Simulation summary

When PtSe2 (P-3m1) is measured, the volume is 20.18 Å³/atom (diffraction). When sudovikovite (PtSe2) is calculated with optB88-vdW, the cell volume per atom is 22.2 Å³/atom.
We ran r2SCAN on K2Na2PoTe (P4/nmm) (periodic 2/2 multilayer) and found that its formation energy is -1.14 eV per atom.
We ran r2SCAN on SrY2Se2S2 (P2/m) (3 + 3 superlattice) and found that its calculated band gap is 1.77 eV.
We ran r2SCAN on Rb2KCu3AsP (R3m) and found that its direction-averaged hole mass m_h (harmonic mean) is 1.155 m0.
When ordered Mg0.5Zn0.25Cd0.25S0.25Se0.75 (Cm) (periodic 2/2 multilayer) is calculated with r2SCAN, the cell volume per atom is 25.0 Å³/atom.
We ran PET-MAD-S 1.6 (machine-learned potential) on ordered HfAuIn0.5Ga0.5 (R3m) (periodic 2/2 multilayer) and found that its formation energy is -0.46 eV per atom.
We ran PBEsol+D3(BJ) on AgCuAuI4 (I-4) (remark: doubtful: it includes the strain energy of another functional's geometry) and found that its formation energy is -0.32 eV per atom.
When a sheet of PbZnSeTe (two layers, turned 180°, Se over a hollow) is calculated with r2SCAN+D3(BJ) (remark: doubtful), the electron affinity χ is 4.30 eV.